First-principles data

According to DFT (PBE), monoclinic IrSn2RbS6 (C2/m) has a volume per atom of 29.1 Å³ per atom. According to DFT (r2SCAN), cubic PtNi3N (Pm-3m) has a volume per atom of 10.7 Å³ per atom. At the DFT (r2SCAN) level, orthorhombic NpCuBaS3 (Cmcm) shows a volume per atom of 24.2 Å³ per atom. According to DFT (PBE), perovskite ScGdO3 has a volume per atom of 12.8 Å³ per atom. In the lab, ScGdO3 (Pnma) shows a volume of 12.47 Å³/atom (diffraction). According to DFT (r2SCAN), rhombohedral Mn3AsSe2 (R3m) has a volume per atom of 19.2 Å³ per atom. At the DFT (PBE) level, rhombohedral Nb3ScO6 (R-3) shows a volume per atom of 13.8 Å³ per atom. According to r²SCAN+rVV10, monoclinic TmNdS3 (P21/m) has a volume per atom of 22.4 Å³ per atom. At the DFT (r2SCAN) level, TaVCo2 (Fm-3m) shows a volume per atom of 13.3 Å³ per atom.